| Crystal | Symmetry | Theory | Result | lab value |
|---|---|---|---|---|
| Sc₄Sn₃ | I4̄3d | DFT (r2SCAN) | average Sc Bader charge 1.45 e; average Sn Bader charge -1.94 e | - |
| Bi₃In₄Mg | P1̄ | r2SCAN+rVV10 | ΔE_f -0.02 eV atom⁻¹ | - |
| Mg₂Pt₂RhSc₅ | P4/mbm | DFT (r2SCAN) | DOS at E_F with SOC 0.70 per eV per atom; atomisation energy per atom including spin-orbit effects 4.67 eV atom⁻¹ | - |
| Ac₃O₆Pt | P2/m | DFT (r2SCAN) | magnetic moment per atom 0.00 Bohr magnetons per atom | - |
| Br₆Cs₂Po | Fm3̄m | r2SCAN+rVV10 | DOS effective mass m_d* of the conduction band 1.1 m_0; effective density of states for electrons at T = 300 K 3e+19 per cm³; E_CB2 − E_CB1 1.01 eV; m_h 2.1 m_0; valence band DOS mass 7.4 m_0; 300 K effective density of valence-band states N_V 5.1e+20 per cm³ | - |
| Bi₂La₂Y | P4/mbm | r2SCAN+rVV10 | principal EFG component V_zz at the La site 4.39 ×10²¹ V/m²; η of the EFG at La 0.43; size of the La NMR quadrupolar coupling C_Q 21.9 MHz; highest nuclear quadrupole resonance frequency of lanthanum 4.60 MHz; principal EFG component V_zz at the Y site -0.84 ×10²¹ V/m²; η of the EFG at Y 0.17 | - |
| BaLiO₃Pu | P2₁/m | DFT (r2SCAN) | hole eff. mass (b direction) 4.5 m_0 | - |
| Mg5Au4Zn2 | C2/m | DFT (r2SCAN) | reflectivity (450 nm) 73 %; reflectivity (550 nm) 71 %; reflectivity (633 nm) 70 %; reflectivity (650 nm) 70 % | - |
| MgO₅Te₂ | Pbcn | DFT (r2SCAN) | ratio of bulk modulus to shear modulus 1.64; longitudinal wave velocity 4.81 km s⁻¹; sound velocity v_T (shear mode) 2.79 km s⁻¹; average sound velocity 3.10 km s⁻¹; T_Debye 377 K; glass limit of κ_lat 0.97 W/m-K | - |
| As₄Ba₈F₂O | I4/mmm | r2SCAN+rVV10 | average electron effective mass 0.59 m_0 | - |
| As₂Ba₄Bi | I4̄2d | r2SCAN+rVV10 | G 13.3 GPa; tensile modulus 35.0 GPa; Poisson's ratio σ 0.31; mass per unit volume 5.78 g/cm^3; hydrostatic bulk modulus 31.3 GPa; universal anisotropy index (5G_V/G_R + K_V/K_R − 6) 1.3 | - |
| C₈H₂₄Cl₂N₂O | C2/c | r2SCAN+rVV10 | average electron effective mass 1.30 m_0 | - |
| Br₈CsPuZn₂ | R3̄ | r2SCAN+U | theoretical VBM–CBM gap 1.94 eV | - |
| rhombohedral CrCl3 | R-3 | hybrid DFT (HSE06) | largest absolute integrated magnetization in any Cr atomic sphere 2.77 μ_B | ordered moment = 2.86 μB (for Cr, at 5.5 K, by neutron diffraction, on a single crystal) |
| Ac₂CoO₆Sc | C2/m | r2SCAN+U | E_hull 0.0 meV per atom; mass per unit volume 8.67 g/cm^3; E_form (SOC) -3.236 eV atom⁻¹ | - |
| AuF | Pnma | r2SCAN+rVV10 | ratio of bulk modulus to shear modulus 2.41; longitudinal wave velocity 2.50 km s⁻¹; sound velocity v_T (shear mode) 1.29 km s⁻¹; average sound velocity 1.45 km s⁻¹; T_Debye 176 K; glass limit of κ_lat 0.47 W/m-K | - |
| In₂LaPd₉ | P4/mmm | DFT (r2SCAN) | density of states at the Fermi level 0.54 per eV per atom | - |
| B2O3 | P212121 | hybrid DFT (HSE06) | theoretical direct band gap 10.17 eV; theoretical E_gap with SO coupling 10.10 eV | B2O3 (amorphous): optical gap = 7.2 eV |
| Ag₁₄Sn₂Te₉ | P1̄ | r2SCAN+rVV10 | mean Ag Bader volume 21.0 Å3; mean Sn Bader volume 25.6 Å3; mean Te Bader volume 33.2 Å3 | - |
| TlSrMnCl5 | C2/c | r2SCAN+U+rVV10 | average electron effective mass 1.70 m_0 | - |
| HfRh₂Zr | Cmcm | DFT (r2SCAN) | reflectivity (450 nm) 41 %; reflectivity (550 nm) 48 %; reflectivity (633 nm) 53 %; reflectivity (650 nm) 54 % | - |
| Ta4WC5 | R-3m | DFT (r2SCAN) | reflectivity (450 nm) 38 %; reflectivity (550 nm) 63 %; reflectivity (633 nm) 71 %; reflectivity (650 nm) 73 % | - |
| CNbPTi | P6̄m2 | DFT (r2SCAN) | Ti 3d electron count per atom (filled states) 2.8; titanium 3d band centre (filled states only, Fermi level at zero) -2.94 eV; Nb 4d electron count per atom (filled states) 4.1; C 2p electron count per atom (filled states) 3.3; carbon 2p band centre (filled states only, Fermi level at zero) -3.92 eV; P 3p electron count per atom (filled states) 3.7 | - |
| AgBa₆In₂N | P2₁/c | DFT (r2SCAN) | 5d-projected local density of states at the Fermi level per eV per barium atom 0.34; 4d-projected local density of states at the Fermi level per eV per silver atom 0.011; 5s-projected local density of states at the Fermi level per eV per indium atom 0.014; 5p-projected local density of states at the Fermi level per eV per indium atom 0.85; 2p-projected local density of states at the Fermi level per eV per nitrogen atom 0.055 | - |